trigonal SrAgVF6 [P-31c] / PBE+U / net spin moment: 0.22 μB/atom
L-SbOF [Pnma] / PBE+D3(BJ) (remark: without LO-TO splitting) / ω_max(Γ): 593 cm⁻¹
hexagonal Hf5Ga3 [P63/mcm], +2.4% biaxial strain in the (0001) plane, other dimensions held / PBEsol / N(E) within ~0.4 eV of E_F: 0.752 states/eV per atom / strain energy per atom: 21.28 meV per atom / average in-plane stress (tensile positive): 7.268 GPa
trigonal Sb4TeSe [P-3m1] / r2SCAN+D3(BJ) (remark: doubtful) / N(E) within ~0.4 eV of E_F: 0.411 states/eV per atom
tetragonal Hg2SSe [P-4m2], on the lattice of Cd2SSe / r2SCAN+D3(BJ) / computed band gap: 0.00 eV
tetragonal Nb2O5 [I4/mmm] / HSE06@PBE / computed band gap: 2.89 eV; vs experimental value: Nb2O5 (phase not stated): band gap 3.49 eV (approximate)
orthorhombic AgNiO2 [Cmcm] / PBE / N(E) within ~0.4 eV of E_F: 0.491 states/eV per atom / largest single-site spin moment (m_max): 0.679 μB; vs experimental value: AgNiO2 (2H hexagonal, charge-ordered sqrt3 x sqrt3 cell, P6322): ordered moment 1.522 μB (for Ni, 4 K, neutron powder diffraction)
orthorhombic TiTa2Si6 [C222] / PBEsol / E_f: -0.63 eV per atom
monoclinic IrCoNi2Si8 [Cm] / PBE / N(E) within ~0.4 eV of E_F: 0.210 states/eV per atom
trigonal Mn2TeSe [P3m1] / MACE-MPA-0 (machine-learned potential) / stiffness matrix element C44: 11.33 GPa
tetragonal Ta4NbC5 [I4/mmm], +2.4% shear strain between [001] and [110] / PBE / N(E) within ~0.2 eV of E_F: 0.325 states/eV per atom / strain energy per atom: 3.650 meV per atom / shear stress component: 4.262 GPa
PbI2, 2D sheet / r2SCAN / ionisation energy: 6.69 eV
rock-salt LiCl [Fm-3m], +3% biaxial strain in the (111) plane / PBEsol / a-axis lattice constant: 5.136 Å / crystallographic density D_x: 2.081 g/cc / mean nearest-neighbor separation: 2.568 Å / minimum first-shell distance around Cl: 2.568 Å / distance from chlorine to the furthest atom in its first coordination sphere: 2.568 Å / ε_⊥ (normal to the (111) plane): -1.608 %; vs experimental value: unstrained LiCl (Fm-3m): density 2.07 g/cm³ (theoretical density); unstrained LiCl (rock-salt, Fm-3m): a = 5.14 Å (323 K, salt in PDMS foam, dry N2, partly dehydrated, in situ XRD)
tetragonal Rb2ClBr [P4/mmm] / HSE06@PBE / computed direct band gap: 5.299 eV
KLaTe2 [R-3m], -2% uniaxial strain along [1-100] / PBE0@PBE / computed direct band gap: 3.400 eV
trigonal Zn6S3SeTe2 [P3m1] / PW91 / computed band gap: 0.40 eV
SiGe [P-3m1] / GW (G0W0 from PBE) / computed direct band gap: 1.258 eV
cubic AlW3 [Fm-3m] / LDA / E_f: 0.15 eV per atom
orthorhombic ZrTiSi2 [Pmmm] / WC (remark: doubtful: it includes the strain energy of another functional's geometry) / E_f: -0.57 eV per atom
orthorhombic Ba2SrTi3O9 [Amm2], +2.4% biaxial strain in the (001) plane, other dimensions held / WC / computed direct band gap: 2.540 eV
orthorhombic BiCrS2Br2 [Pmm2] / rev-vdW-DF2 / N(E) within ~0.2 eV of E_F: 0.245 states/eV per atom / spin polarization P close to the Fermi level: 99.96 % / largest single-site spin moment (m_max): 2.977 μB
orthorhombic CsAgO [Cmcm] / PBEsol / m_h* (harmonic average over directions): 0.654 mₑ / Hill-averaged shear modulus G_H: 4.25 GPa / isotropic Young's modulus in the Voigt–Reuss–Hill (VRH) scheme: 11.98 GPa / Poisson's ratio (Voigt–Reuss–Hill average): 0.410 / speed of sound (longitudinal, polycrystalline): 2.394 km s⁻¹
β-Y2Si2O7, +1.6% biaxial strain in the (100) plane / PBE / distance from yttrium to the furthest atom in its first coordination sphere: 2.342 Å / ε_⊥ (normal to the (100) plane): -1.320 %
δ-MoN [P63mc] / PBE+D2 / N(E) within ~0.4 eV of E_F: 0.404 states/eV per atom